First-principles data

formula & symmetry & theory & remark & result & experimental value \\
\hline
tetragonal CuAuHf$_2$Si$_4$ & P$\bar{4}$m2 & PET-MAD-S 1.6 (machine-learned potential) & - & G$_H$ 75.44 GPa; VRH Young's modulus 189.4 GPa; C$_{11}$ 222.2 GPa; C$_{12}$ 99.85 GPa; C$_{13}$ 89.77 GPa; C$_{33}$ 169.6 GPa & - \\
Ca2MoWO8 & I-4 & PET-MAD-S 1.6 (machine-learned potential) & - & G$_H$ 38.90 GPa; VRH Young's modulus 101.2 GPa; C$_{11}$ 149.6 GPa; C$_{12}$ 67.16 GPa; C$_{13}$ 51.42 GPa; C$_{33}$ 130.3 GPa & - \\
rhombohedral GeSi$_6$C$_6$Sn & R3m & MACE-MPA-0 (machine-learned potential) & - & G$_H$ 81.83 GPa; VRH Young's modulus 209.3 GPa; C$_{11}$ 281.5 GPa; C$_{12}$ 89.99 GPa; C$_{13}$ 101.5 GPa; C$_{33}$ 271.3 GPa & - \\
zincblende GaSb & - & DFT-PBE & - & G$_H$ 28.75 GPa; VRH Young's modulus 71.02 GPa; C$_{11}$ 71.90 GPa; C$_{12}$ 31.14 GPa; C$_{44}$ 36.19 GPa; theoretical Vickers hardness (H$_v$, empirical model) 4.341 GPa & shear modulus = 34.2 GPa (isotropic average of measured elastic constants), Young's modulus = 76 GPa (sphalerite), C11 = 88.5 GPa (single crystal, 298 K, adiabatic), C12 = 40.23 GPa (single crystal, 300 K), C44 = 43.22 GPa (zinc blende, single crystal, 296 K, ultrasound), Knoop hardness = 4.41 GPa \\
rhombohedral Pb$_2$GeSi & R3m & PET-OMat-S (machine-learned potential) & - & G$_H$ 24.56 GPa; VRH Young's modulus 61.93 GPa; C$_{11}$ 80.48 GPa; C$_{12}$ 27.38 GPa; C$_{13}$ 22.25 GPa; C$_{33}$ 83.40 GPa & - \\
LiAgSbNbO6 & R3 & SevenNet-l3i5+D3(BJ) (machine-learned potential) & - & G$_H$ 72.67 GPa; VRH Young's modulus 188.0 GPa; C$_{11}$ 251.8 GPa; C$_{12}$ 92.03 GPa; C$_{13}$ 110.8 GPa; C$_{33}$ 234.5 GPa & - \\
trigonal ordered In0.75Ga0.125Al0.125N & #156 & GFN1-xTB (tight binding) & - & G$_H$ 32.97 GPa; VRH Young's modulus 87.20 GPa; C$_{11}$ 130.0 GPa; C$_{12}$ 60.41 GPa; C$_{13}$ 52.56 GPa; C$_{33}$ 145.2 GPa & - \\
orthorhombic PdCo$_2$Fe$_3$ & Cmmm & PET-OMat-S (machine-learned potential) & - & G$_H$ 49.81 GPa; VRH Young's modulus 135.7 GPa & - \\
orthorhombic Sn$_3$Ti$_2$O$_{10}$ & Cmmm & MACE-MPA-0 (machine-learned potential) & - & G$_H$ 89.88 GPa; VRH Young's modulus 231.0 GPa; energy relative to the ordered Cmm2 structure -0.880 meV/atom; Poisson's ratio (Hill) 0.285; longitudinal wave velocity of the polycrystalline aggregate 7.212 km/s; v$_t$ (polycrystal) 3.956 km/s & - \\
hexagonal Al$_3$Cd & P$\bar{6}$m2 & PET-MAD-S 1.6 (machine-learned potential) & - & G$_H$ 20.64 GPa; VRH Young's modulus 56.80 GPa; C$_{11}$ 117.8 GPa; C$_{12}$ 70.17 GPa; C$_{13}$ 55.14 GPa; C$_{33}$ 98.34 GPa & - \\
ScCo4Si & P-6m2 & MACE-MPA-0 (machine-learned potential) & - & G$_H$ 65.79 GPa; VRH Young's modulus 173.7 GPa; C$_{11}$ 236.2 GPa; C$_{12}$ 105.3 GPa; C$_{13}$ 125.3 GPa; C$_{33}$ 272.4 GPa & - \\
cubic Sn$_3$Si$_5$ & P$\bar{4}$3m & DFT-r2SCAN & - & G$_H$ 46.97 GPa; VRH Young's modulus 115.4 GPa; C$_{11}$ 117.0 GPa; C$_{12}$ 47.56 GPa; C$_{44}$ 57.53 GPa & - \\
Hg3S2Te & I-4m2 & DFT-PBE & - & G$_H$ 12.71 GPa; VRH Young's modulus 34.76 GPa; C$_{11}$ 69.04 GPa; C$_{12}$ 25.05 GPa; C$_{13}$ 38.03 GPa; C$_{33}$ 52.20 GPa & - \\
In3AlO6 & Cm & MACE-MPA-0 (machine-learned potential) & - & G$_H$ 44.56 GPa; VRH Young's modulus 117.8 GPa; Poisson's ratio (Hill) 0.321; longitudinal wave velocity of the polycrystalline aggregate 5.391 km/s; v$_t$ (polycrystal) 2.768 km/s; θ$_D$ from elastic constants 389.1 K & - \\
tetragonal NiFeMn & I4mm & MACE-MPA-0 (machine-learned potential) & - & G$_H$ 75.06 GPa; VRH Young's modulus 184.2 GPa & NiFeMn (alloy, Fm-3m): shear modulus = 76.1 GPa (293 K) \\
tetragonal Cu$_2$Cr$_2$C & P4/mmm & PET-OMat-S (machine-learned potential) & not the ground state & G$_H$ 83.80 GPa; VRH Young's modulus 209.7 GPa; C$_{11}$ 291.5 GPa; C$_{12}$ 66.34 GPa; C$_{13}$ 47.22 GPa; C$_{33}$ 363.4 GPa & - \\
tetragonal HgCdS$_2$ & P$\bar{4}$m2 & PET-MAD-S 1.6 (machine-learned potential) & - & G$_H$ 12.61 GPa; VRH Young's modulus 35.22 GPa; C$_{11}$ 79.72 GPa; C$_{12}$ 39.35 GPa; C$_{13}$ 52.52 GPa; C$_{33}$ 64.12 GPa & - \\
hexagonal GaHg$_2$ & P$\bar{6}$2m & PET-OMat-S (machine-learned potential) & - & G$_H$ 2.33 GPa; VRH Young's modulus 6.80 GPa; C$_{11}$ 33.37 GPa; C$_{12}$ 29.71 GPa; C$_{13}$ 25.26 GPa; C$_{33}$ 25.80 GPa & - \\
monoclinic Sn$_6$S$_3$Se$_2$Te & P2/m & PET-OMat-S (machine-learned potential) & - & G$_H$ 22.07 GPa; VRH Young's modulus 57.53 GPa & - \\
tetragonal Hf$_2$GeSiO$_8$ & I$\bar{4}$ & MACE-MPA-0 (machine-learned potential) & - & G$_H$ 96.48 GPa; VRH Young's modulus 252.9 GPa; C$_{11}$ 411.2 GPa; C$_{12}$ 168.2 GPa; C$_{13}$ 140.2 GPa; C$_{33}$ 312.0 GPa & - \\
tetragonal Co$_6$TiLiC$_2$ & P4/mmm & MACE-MPA-0 (machine-learned potential) & - & G$_H$ 76.29 GPa; VRH Young's modulus 201.9 GPa; C$_{11}$ 361.8 GPa; C$_{12}$ 105.5 GPa; C$_{13}$ 111.5 GPa; C$_{33}$ 335.2 GPa & - \\
PdSe & P63/mmc & MACE-MPA-0 (machine-learned potential) & - & G$_H$ 7.38 GPa; VRH Young's modulus 21.67 GPa; ΔE relative to P42/m 71.73 meV/atom & - \\
tetragonal Sn & I4/mmm & DFT-PBEsol & doubtful & G$_H$ 16.71 GPa; VRH Young's modulus 43.84 GPa; C$_{11}$ 56.46 GPa; C$_{12}$ 28.78 GPa; C$_{13}$ 26.76 GPa; C$_{33}$ 73.62 GPa & Sn (I41/amd): shear modulus = 20 GPa; Sn (body-centred tetragonal, I41/amd): Young's modulus = 55 GPa \\
quartz (SiO$_2$) & P3$_2$21 & PBE+D3(BJ) & - & G$_H$ 41.27 GPa; VRH Young's modulus 90.13 GPa; C$_{11}$ 78.58 GPa; C$_{12}$ 9.55 GPa; C$_{13}$ 13.56 GPa & shear modulus = 44.3 GPa (295 K, Voigt-Reuss-Hill average of measured elastic constants), Young's modulus = 76 GPa (quartz, single crystal, whisker, tensile along whisker axis), C11 = 86.6 GPa (quartz, single crystal), C12 = 6.99 GPa (α-quartz, single crystal, 298 K), C13 = 11.91 GPa (quartz, single crystal, constant electric field) \\
gamma-CuI & - & PBE+D3 & - & G$_H$ 12.49 GPa; VRH Young's modulus 34.36 GPa; C$_{11}$ 55.05 GPa; C$_{12}$ 41.67 GPa; C$_{44}$ 18.94 GPa & C11 = 45.1 GPa (sphalerite), C12 = 30.7 GPa (sphalerite), C44 = 18.2 GPa (sphalerite) \\
Hg5S4Se & R3m & Stillinger-Weber (force field) & - & G$_H$ 22.98 GPa; VRH Young's modulus 61.64 GPa; C$_{11}$ 97.38 GPa; C$_{12}$ 50.99 GPa; C$_{13}$ 46.08 GPa; C$_{33}$ 101.7 GPa & - \\
orthorhombic Ga$_2$InSb$_2$As & Imm2 & PET-OMat-S (machine-learned potential) & - & G$_H$ 26.27 GPa; VRH Young's modulus 66.06 GPa; Poisson's ratio (Hill) 0.258; theoretical Vickers hardness (H$_v$, empirical model) 3.966 GPa; longitudinal wave velocity of the polycrystalline aggregate 3.887 km/s; v$_t$ (polycrystal) 2.221 km/s & - \\
Cd6SSe2Te3 & Cm & PET-OMAD-S (machine-learned potential) & - & G$_H$ 13.72 GPa; VRH Young's modulus 37.42 GPa & - \\
orthorhombic NbVLi$_2$O$_6$ & Amm2 & SevenNet-0 (machine-learned potential) & - & G$_H$ 17.05 GPa; VRH Young's modulus 46.80 GPa; Poisson's ratio (Hill) 0.373; longitudinal wave velocity of the polycrystalline aggregate 5.244 km/s; v$_t$ (polycrystal) 2.363 km/s; θ$_D$ from elastic constants 330.8 K & - \\
trigonal Ga$_4$TeSe$_2$S & P3m1 & PBE+D3(BJ) & - & G$_H$ 19.00 GPa; VRH Young's modulus 47.17 GPa; C$_{11}$ 88.68 GPa; C$_{12}$ 23.24 GPa; C$_{13}$ 11.40 GPa & - \\
monoclinic AlInSc$_2$N$_4$ & C2/m & DFT-PBEsol & - & G$_H$ 130.8 GPa; VRH Young's modulus 323.4 GPa; Poisson's ratio (Hill) 0.236; longitudinal wave velocity of the polycrystalline aggregate 8.328 km/s; v$_t$ (polycrystal) 4.894 km/s & - \\
tetragonal Pd$_2$BaPAs & P4mm & SevenNet-l3i5 (machine-learned potential) & - & G$_H$ 22.71 GPa; VRH Young's modulus 60.46 GPa; C$_{11}$ 122.3 GPa; C$_{12}$ 12.36 GPa; C$_{13}$ 45.42 GPa; C$_{33}$ 86.20 GPa & - \\